O4 Sc1 Ta1 (Cmmm), -2% biaxial strain in the (100) plane | PBEsol | lowest Γ-point phonon frequency excluding acoustic modes (imaginary reported as negative): 100.3 cm^-1 | orientationally averaged electronic relative permittivity ε_r,∞: 5.384
CrB-type NiB, +1.5% uniaxial strain along [001] | LDA | volume: 8 Å³ per atom [measured: unstrained NiB (Cmcm): volume = 8.02 Å³/atom (diffraction)]
N2 Ta1 V1 (Amm2) | vdW-DF-cx | DOS near E_F (about ±0.4 eV): 0.148 states/eV per atom
anatase TiO2 (I41/amd), -2% uniaxial strain along [001] | LDA | a: 3.768 Å | length of lattice vector c: 9.277 Å | mass density: 4.027 g cm⁻³ | mean NN distance: 1.919 Å | minimum distance from Ti to its nearest neighbors: 1.919 Å | longest Ti bond length in the first coordination shell: 1.956 Å [measured: unstrained TiO2 (anatase, I41/amd): a = 3.78, c = 9.52 Å, density = 3.9 g/cm³ (theoretical density)]
Bi2GaInS6 (P-6m2), +3% uniaxial strain along [0001] | HSE06@PBE | calculated minimum direct band gap: 1.656 eV
cubic CaSnO₃ | PBEsol | effective mass of electrons: 0.22 m_e
GdNiZn2Al2 (Cmcm) | PBE+U | magnetic moment per atom: 1.2 μ_B/atom
Al1 As2 B1 (R3m), +3.6% uniaxial strain along [1-100] | PBEsol (remark: doubtful: the gap is so narrow that the bands may be crossed or inverted) | calculated band gap E_g: 0.1 eV